Simulation summary

GGA-PBEsol gives a (100) film of SrAl$_4$ (~11 Å thick, outermost Al replaced by Ga) a work function Φ of 3.70 eV.
WC predicts that a (010)-oriented surface of orthorhombic SnSi$_5$ in Imm2, orthorhombic (H-terminated 5.9 Å slab) has a VBM depth below vacuum of 4.27 eV.
GGA-PBEsol gives a (100)-oriented surface of orthorhombic Si$_2$CGe in Pmn2$_1$, orthorhombic (5.2 Å slab) a work function Φ of 4.78 eV.
PET-OMat-S (machine-learned potential) predicts that trigonal InAlPAs in P3m1, trigonal has a mean atomic volume of 24.9 Å3/atom.
As measured, bulk ZnGeN2 (Pna21) has a band gap of 3.4 eV (photoluminescence). LDA predicts that a (010)-oriented surface of monoclinic zinc germanium dinitride (ZnGeN$_2$) in P2$_1$/c, monoclinic (15.9 Å slab) has a calculated min. direct gap of 1.629 eV.
r²SCAN predicts that Pb incorporated on the In sublattice (site 2 of 3) in orthorhombic Th$_3$In$_5$ in Cmcm, orthorhombic (substitution level 1/20) has a length of lattice vector a of 10.32 Å, a lattice constant b of 8.294 Å, a cell parameter along the c axis of 10.41 Å, a ⟨d$_{NN}$⟩ (dopant site, 10-fold coordination) of 3.301 Å and a lattice volume change on a per-atom basis of 0.276 %.
HSE06@PBE predicts that a neutral Se vacancy (site 5 of 5) in trigonal In$_2$Ga$_6$Se$_5$S$_3$ in P3m1, trigonal (cell size N$_{atoms}$ = 48) has a calculated widest band gap in the vicinity of the Fermi level of 1.002 eV and a calculated E$_{LUMO}$ − E$_{HOMO}$ of 1.002 eV.
vdW-DF-cx gives Ga incorporated on the Si sublattice (site 1 of 2) in orthorhombic GeSi$_3$O$_8$ in Immm, orthorhombic (substitution level 1/9) a calculated widest band gap in the vicinity of the Fermi level of 3.649 eV and a calculated E$_{LUMO}$ − E$_{HOMO}$ of 0.000 eV.
When PbI2 (P-3m1) is measured, the band gap is 2.55 eV. PBE+D3(BJ) gives 2H-PbI2 in P-3m1 a calculated min. direct gap of 2.163 eV.
GGA-PBEsol predicts that Se incorporated on the Te sublattice in a sheet of tungsten(IV) telluride (WTe$_2$) (substitution level 1/24) has an electron affinity of 3.52 eV.
r²SCAN gives a (100)-oriented surface of orthorhombic Sn$_3$Se$_2$Te in Immm, orthorhombic (8.7 Å slab) a surface energy per unit area of 0.15 J m⁻².
r²SCAN gives the (010) surface of Nb2VSn in Ama2 (3.7 Å film) a calculated band gap of 0.00 eV.
vdW-DF predicts that WN in P63/mmc has a density of states within about 0.4 eV of the Fermi energy of 0.342 states/eV per atom.
LDA gives a (0001)-oriented surface of ilmenite-type magnesium metastannate in R-3, rhombohedral (9.3 Å slab) a mean nearest-neighbour distance of 1.974 Å, a vertical distance between the film's topmost and bottommost nuclei of 7.547 Å and a shortest nearest-neighbor distance of 1.883 Å.
PBE+D3(BJ) gives a neutral Ag vacancy in cubic AgSe in F-43m, cubic (supercell of 32 atoms, under silver-rich conditions) (remark: doubtful) a defect formation energy of 0.66 eV.
r²SCAN gives tetragonal YScN$_2$ in P4/mmm, tetragonal (remark: doubtful: it includes the strain energy of another functional's geometry) a ΔH$_f$ of -2.03 eV per atom.
LDA predicts that a (001) film of indium monochloride (InCl) (around 9 Å in thickness) has an electron affinity of 3.69 eV.
When Ag (Fm-3m) is measured, the volume is 17.05 Å³/atom (293 K, diffraction). PBE+D3(BJ) gives 3C-metallic silver a mean atomic volume of 16.9 Å3/atom.
PBE0@PBE gives the (100) surface of GaAl4P3As2 in Imm2 (4.0 Å film) a calculated band gap of 3.49 eV.
HSE gives a sheet of GeSSe (remark: doubtful) a VBM depth below vacuum of 6.56 eV.
GGA-PBEsol gives Bi incorporated on the Te sublattice in trigonal Sn$_2$S$_3$Te in P3m1, trigonal (substitution level 1/4) (remark: doubtful: it includes the strain energy of another functional's geometry) a ΔE$_{sub}$ of 0.03 eV.
In the lab, ZrO2 (phase not stated) shows an electron affinity of 2.5 eV. r²SCAN predicts that a (010)-oriented surface of orthorhombic zirconium(IV) oxide (ZrO$_2$) in Pnma, orthorhombic (8.0 Å slab) has an electron affinity of 2.50 eV.
WC predicts that a neutral Sn vacancy (site 1 of 4) in trigonal Sn$_2$SiGe$_3$ in P3m1, trigonal (cell size N$_{atoms}$ = 36) (remark: doubtful) has a total spin moment per cell of 0.203 Bohr magnetons and a largest local magnetic moment (spin contribution) of 0.036 Bohr magnetons.
PET-OMat-S (machine-learned potential) gives monoclinic Zr$_4$PtPd$_3$SiGe$_3$ in Pm, monoclinic a mean atomic volume of 17.2 Å3/atom.
In experiments on InP (F-43m), the band gap is 1.3 eV (p-type). revTPSS gives zinc-blende indium monophosphide a calculated band gap of 0.66 eV.
LAK gives tetragonal Al$_2$SbAs in P-4m2, tetragonal a mean atomic volume of 27.0 Å3/atom.
vdW-DF-cx gives Ni2InBi in Pmn21 a density of states within about 0.2 eV of the Fermi energy of 0.681 states/eV per atom.
HSE06@PBE gives a (10-10)-oriented surface of hexagonal InGa$_2$P$_3$ in P6$_3$mc, hexagonal (10.2 Å slab) a calculated min. direct gap of 1.829 eV.
GGA-PBEsol gives a (100)-oriented surface of orthorhombic Ga$_2$AlNAs$_2$ in Imm2, orthorhombic (3.7 Å slab) a surface energy per unit area of 0.63 J m⁻².
MACE-MPA-0 (machine-learned potential) gives orthorhombic W$_3$MoSi$_8$ in Cmmm, orthorhombic (remark: without LO-TO splitting) a top zone-centre optical mode of 400 cm^-1.
GGA-PBE gives orthorhombic ScIn$_2$AlN$_4$ in Pmm2, orthorhombic a length of lattice vector a of 3.178 Å, a lattice constant b of 4.556 Å, a cell parameter along the c axis of 6.399 Å, a density of 6.408 g/cc, a mean nearest-neighbour distance of 2.184 Å and an average bond length from Sc to its 6 closest atoms of 2.238 Å.
GGA-PBE predicts that rhombohedral SrTiNi$_2$Sb$_2$ in R3m, rhombohedral has a mean atomic volume of 21.7 Å3/atom.